Q: What does EAM (force field) give for CoPt₂Al₂ [Imm2, no. 44]?
A: The compression modulus is 173 GPa.

Task: estimate the MACE-MPA-0 (machine-learned potential) result for TlAlPAs [Cm, no. 8].
Answer: compression modulus 66 GPa

Q: What does PET-OMAD-S (machine-learned potential) give for ordered Sn₀.₂Ge₀.₇Si₀.₁ [Cm, no. 8]?
A: The compression modulus is 59 GPa.

As measured, Zn2GeO4 (R-3) has a bulk modulus of 117.8 GPa (powder, 295 K, synchrotron X-ray diffraction in a diamond anvil cell).
Task: estimate the rigid-ion Morse (force field) result for zinc germanate (Zn₂GeO₄) [I4̄2d, no. 122].
Answer: compression modulus 130 GPa

Q: What does PET-OMat-S (machine-learned potential) give for Zr₄V₂Ge₅ [Ibam, no. 72]?
A: The compression modulus is 129 GPa.

Task: estimate the MACE-MPA-0 (machine-learned potential) result for BaCaPH [P6₃mc, no. 186].
Answer: compression modulus 38 GPa

Experiment gives PdTe2 (trigonal CdI2 type, P-3m1) a bulk modulus of 102 GPa (high-pressure X-ray diffraction).
Task: estimate the GGA-PBEsol result for palladium ditelluride (PdTe₂) [Pa3̄, no. 205].
Answer: compression modulus 92 GPa

Task: estimate the r²SCAN result for CdPb₄Se₅ [I4/mmm, no. 139].
Answer: compression modulus 47 GPa